1. ordered Si0.5Ge0.5 (Cm, monoclinic): GFN1-xTB (tight binding) (remark: without LO-TO splitting) top optical phonon 429 cm-1; vs experiment: Si0.5Ge0.5 (diamond-type random alloy, Fd-3m): highest zone-centre phonon = 490 cm⁻¹ (film, 300 K, Raman scattering)
2. RbInBr4 (P2_1/c, monoclinic): PET-OMat-S (machine-learned potential) (remark: without LO-TO splitting) top optical phonon 217 cm-1
3. cubic CdSe (F-43m, cubic): GGA-PBE (remark: without LO-TO splitting) top optical phonon 155 cm-1; vs experiment: zone-centre TO phonon = 169 cm⁻¹ (zincblende, 300 K)
4. HfZr2TiO8 (C222, orthorhombic): GGA-PBEsol (remark: without LO-TO splitting) top optical phonon 812 cm-1